First-principles data

Within PBE+D3(BJ), vanadium diselenide (VSe₂) in P-3m1 (remark: not the ground state) is found to have a net magnetization of 0.15 μB per atom.
YGaAlN₃ in Cm (under uniaxial strain of +1.5% in the [100] direction) was studied in mBJ, where its hole effective mass (harmonic mean over directions) equals 1.380 m₀.
Within DFT-PBEsol, Pt8Bi2Te in P4/mmm is found to have a DOS within ~0.4 eV of EF of 0.430 states/eV per atom.
Within HSE06@PBE, GeSi₃O₈ in Immm (-1.5% (010) biaxial strain) is found to have a theoretical bandgap energy of 6.39 eV.
Within PET-OMat-S (machine-learned potential), Sc₃AlGaN₅ in Cm is found to have a min. optical phonon freq. at Γ (imag. as negative) of 73.14 cm^-1.
Pb₂SnHfO₆ in P4/mmm was studied in DFT (LDA), where its volume equals 13.3 Å3/atom.
CsInO₂ in P6₃/mmc (under 16 GPa pressure) was studied in DFT-PBEsol, where its hole effective mass (harmonic mean over directions) equals 1.012 m₀.
A two-dimensional structure of WVS₂Te₂ (in-plane εxx = εyy = +3%) was studied in DFT-PBE, where its mean nearest-neighbour distance equals 2.513 Å, its vertical height h between the lowest and highest atoms equals 3.215 Å, its min. W–1NN distance equals 2.413 Å and its longest W–neighbour distance in the first coordination sphere equals 2.436 Å.
In experiments on unstrained CaGa4O7 (C2/c), the volume is 13.36 Å³/atom (diffraction). CaGa₄O₇ in C2/c (under uniaxial strain of -2% in the [001] direction) was studied in DFT-PBE, where its volume equals 14.0 Å3/atom.
VTiGe₂Si₂ in F222 was studied in PET-OMat-S (machine-learned potential), where its min. optical phonon freq. at Γ (imag. as negative) equals 119.8 cm^-1.
Within PET-OMat-S (machine-learned potential), Fe₂Co₂PdNi in Cm is found to have an E_form of 0.01 eV/atom.
When HAlO2 (Pnma) is measured, a = 9.425 Å (Pbnm b is Pnma a, on the paper's own axes) and the density is 3.4 g/cm³ (diaspore, specific gravity). diaspore (HAlO₂) in Pnma was studied in PBE+D3(BJ), where its lattice parameter a equals 9.439 Å, its b equals 2.853 Å, its c lattice constant equals 4.383 Å, its ρ equals 3.376 g/cm3, its mean nearest-neighbour distance equals 1.373 Å and its minimum distance from Al to any other atom equals 1.867 Å.